{"compound": "Cs2YAgF6", "space_group": "Fm-3m", "system": "+4.5% biaxial strain in the (110) plane, other dimensions held", "method": "AM05", "computed electronic band gap [eV]": 3.35}
{"compound": "SrCaHf2O6", "space_group": "I-42m", "system": "-3.6% biaxial strain parallel to (001)", "method": "GLLB-SC", "computed electronic band gap [eV]": 7.28}
{"compound": "GeHf5N8", "space_group": "I-4", "method": "DFT (r2SCAN)", "computed electronic band gap [eV]": 2.13}
{"compound": "WRu4Ir", "space_group": "Amm2", "system": "-3.6% uniaxial strain along [100]", "method": "WC", "computed electronic band gap [eV]": 0.00}
{"compound": "TlInS3", "space_group": "R3m", "method": "PBE+D3(BJ)", "computed electronic band gap [eV]": 0.00}
{"compound": "Bi2FeGaO6", "space_group": "R3", "method": "hybrid DFT (HSE06)", "computed electronic band gap [eV]": 3.19}
{"compound": "PbSnAs2", "space_group": "R3m", "system": "-0.8% biaxial strain parallel to (0001)", "method": "HSE06@PBE", "remark": "doubtful: the step to a band edge, which was taken from another method's bands, may not hold here", "computed electronic band gap [eV]": 0.65}
{"compound": "cadmium indium selenide", "space_group": "I-42m", "system": "+2.4% biaxial strain parallel to (001)", "measured": "unstrained CdIn2Se4 (P-42m): band gap = 1.55 eV (photocurrent spectral response in a photoelectrochemical cell)", "method": "PBEsol+D3(BJ)", "computed electronic band gap [eV]": 0.63}
{"compound": "Cd2SbCl", "space_group": "R-3m", "method": "DFT (r2SCAN)", "computed electronic band gap [eV]": 0.00}
{"compound": "Pb2HfTiO6", "space_group": "P4mm", "method": "DFT-PBEsol", "computed electronic band gap [eV]": 2.40}
{"compound": "luzonite-type In3GaAs4", "space_group": "P-43m", "measured": "In3GaAs4 (alloy, F-43m): band gap = 0.57 eV (13 K, photoluminescence)", "method": "PW91", "computed electronic band gap [eV]": 0.00}
{"compound": "In3GaSe4", "space_group": "P3m1", "system": "-1% [11-20] uniaxial strain", "method": "DFT (LDA)", "computed electronic band gap [eV]": 0.24}
{"compound": "VPt2Si3", "space_group": "Pmc2_1", "system": "+2% biaxial strain parallel to (001)", "method": "DFT (LDA)", "computed electronic band gap [eV]": 0.00}
{"compound": "Mg3ZnO4", "space_group": "Cmmm", "system": "-2% biaxial strain in the (001) plane", "method": "HSE06@PBE", "computed electronic band gap [eV]": 5.50}
{"compound": "PtPdNi2Si4", "space_group": "Pm", "system": "-3.6% biaxial strain in the (010) plane", "method": "LDA+SOC", "computed electronic band gap [eV]": 0.00}
{"compound": "Al2PAs", "space_group": "P3m1", "method": "GW (G₀W₀@PBE)", "computed electronic band gap [eV]": 2.42}
{"compound": "In3AlN4", "space_group": "Cm", "method": "r2SCAN+rVV10", "computed electronic band gap [eV]": 0.75}
{"compound": "BaSrTi2O6", "space_group": "Fm-3m", "system": "-1.2% biaxial strain in the (001) plane", "measured": "Ba0.5Sr0.5TiO3 (alloy, Pm-3m): optical gap = 3.96 eV (film)", "method": "DFT-PBEsol", "computed electronic band gap [eV]": 1.80}
{"compound": "Zn4GeSiO8", "space_group": "I-4", "system": "+2% uniaxial strain along [110], other dimensions held", "method": "HSE03", "computed electronic band gap [eV]": 3.69}
{"compound": "InGaAlP3", "space_group": "Cc", "method": "DFT (LDA)", "computed electronic band gap [eV]": 1.39}
{"compound": "B5P3As2", "space_group": "R3m", "system": "+3% biaxial (0001) strain at constant perpendicular cell length", "method": "GFN1-xTB (tight binding)", "computed electronic band gap [eV]": 1.68}
{"compound": "trigonal GST", "system": "at 3 GPa", "measured": "Ge2Sb2Te5 (hexagonal, P-3m1) at ambient pressure: optical gap = 0.5 eV", "method": "rev-vdW-DF2", "computed electronic band gap [eV]": 0.00}
{"compound": "marcasite-type ruthenium diarsenide", "measured": "band gap = 0.69 eV (powder, temperature-dependent resistivity)", "method": "WC", "computed electronic band gap [eV]": 0.42}
{"compound": "In4TeSe2S", "space_group": "R3m", "method": "DFT (LDA)", "computed electronic band gap [eV]": 0.15}